Calculated properties

AlOBr (space group Pmmn) by PBE => net moment 0.00 μB per atom
Li2PbCl6 (space group P-31c) by r2SCAN+rVV10 => energy to give off Cl2 0.04 eV per molecule, mass that the first step gives off as Cl2 16.3 %
Ba2CdP2 (space group Cmc21) by r2SCAN+rVV10 => calculated band gap 1.03 eV
LaAuSn (space group F-43m) by HSE06 => calculated band gap 0.34 eV
RbBe2CN3 (space group Pmma) by HSE06 => calculated least direct gap 2.24 eV
Ti3Fe3BeSi2 (space group P-62m) by PBE => energy of formation -0.59 eV per atom
MnVBr6 (space group R-3) by r2SCAN+U => density 4.54 g/cm³
La2CuGaO6 (space group P21/c) by r2SCAN => net moment 0.00 μB per atom
YNi2Tl (space group Pmma) by r2SCAN => volume 17.9 Å³ per atom
Tl2Hg3S4 (space group Ibam), NM calculation by r2SCAN+rVV10 => energy of formation -0.28 eV per atom
Mn2Ni2SbAs (space group I-42d) by r2SCAN => largest atomic moment 3.78 μB, magnetisation 0.99 T, size of the spin polarisation at Fermi level 69 %, lead of parallel spins over the best other order 171 meV per magnetic atom
TlMoO4 (space group I41/a) by HSEsol => net moment 0.00 μB per atom
La4Cr3O6I6 (space group Pm) by r2SCAN+U (remark: the magnetic order is undecided) => largest atomic moment 3.72 μB, magnetisation 0.10 T, lead of parallel spins over the best other order -53.4 meV per magnetic atom
U2Ru3Pt3 (space group Pmmm) by r2SCAN => energy of formation -0.61 eV per atom
RbNa3Pd2C4 (space group P21/m) by r2SCAN+rVV10 => calculated least direct gap 1.19 eV
SrFe2O4 (space group P21/c) by r2SCAN+U => volume 14.4 Å³ per atom [observed: volume 14.32 Å³/atom (diffraction)]
PdS2Cl6 (space group P-1) by r2SCAN+rVV10 => density 2.84 g/cm³, energy above competing phases 4 meV/atom, cohesive energy 2.52 eV/atom
BaCuFeSe3 (space group C2221) by r2SCAN => calculated band gap 1.05 eV
Na(NH3)NH2 (space group Cc) by r2SCAN => energy of formation -0.35 eV per atom
CsKPtP2 (space group Cmcm) by r2SCANh => calculated band gap 1.78 eV
VReO6 (space group P1) by r2SCAN+rVV10 => volume 12.7 Å³ per atom
NbRhIr (space group Pnma), NM calculation by r2SCAN => volume 15.2 Å³ per atom
Gd2CdSb4 (space group P-4m2) by r2SCAN => bulk modulus 59 GPa
ScPd4In3 (space group P4/mmm), NM calculation by PBE => energy of formation -0.65 eV per atom
Pb2FeCl2F4 (space group I4/mmm) by r2SCAN => net moment 0.00 μB per atom
Tl2Ag2TeS (space group Pm) by r2SCAN+rVV10 => bulk modulus 38 GPa
AgBiTe2 (space group P3m1), NM calculation by r2SCAN+rVV10 => volume 32.4 Å³ per atom [observed: AgBiTe2 (P-3m1): volume 29.89 Å³/atom (diffraction)]
Nb3AuH2 (space group Ama2) by r2SCAN => energy of formation -0.20 eV per atom
FeNiGe (space group Cmcm) by r2SCAN => density 8.55 g/cm³, energy above competing phases 52 meV/atom, cohesive energy 4.53 eV/atom, states at Fermi level 0.47 per eV per atom
Pb2SbO3Cl (space group R3) by HSE06+D3 => calculated band gap 3.12 eV
K6Ti2S9 (space group P1) by r2SCAN+rVV10 => energy of formation -1.37 eV per atom
rock-salt CoO (space group Fm-3m) by HSE06 => band gap by HSE06 3.53 eV